Simulation summary

1. alpha-quartz SiO2: SevenNet-l3i5 (machine-learned potential) average volume per atom 13.4 A^3/atom [experiment: volume = 12.56 Å³/atom (298 K, diffraction)]
2. RuNiGeSi (P21): SevenNet-l3i5 (machine-learned potential) average volume per atom 13.1 A^3/atom
3. B20 BeAu: SevenNet-l3i5 (machine-learned potential) average volume per atom 13.2 A^3/atom [experiment: volume = 12.71 Å³/atom (diffraction)]
4. rock-salt InN: GGA-PBEsol average volume per atom 12.6 A^3/atom [experiment: InN (P63mc): volume = 15.39 Å³/atom (diffraction)]
5. GaY3O6 (R3, No. 146): GGA-PBE average volume per atom 13.4 A^3/atom
6. fcc Rh: GGA-PBE average volume per atom 14.0 A^3/atom [experiment: volume = 13.75 Å³/atom (diffraction)]
7. NbTaSc2O8 (P2, No. 3): GGA-PBEsol average volume per atom 11.6 A^3/atom
8. ZnCdSe2 (P3m1, No. 156): r2SCAN meta-GGA average volume per atom 25.7 A^3/atom